r²SCAN+D3(BJ) run on cinnabar (mercury(II) sulfide) (P3_221, No. 154), under biaxial strain of +1.6% in the (11-20) plane (remark: without LO-TO splitting) finished: highest zone-center phonon frequency = 346 cm-1; vs experimental value: unstrained HgS (P3121): highest zone-centre phonon 342 cm⁻¹ (Raman and infrared spectroscopy)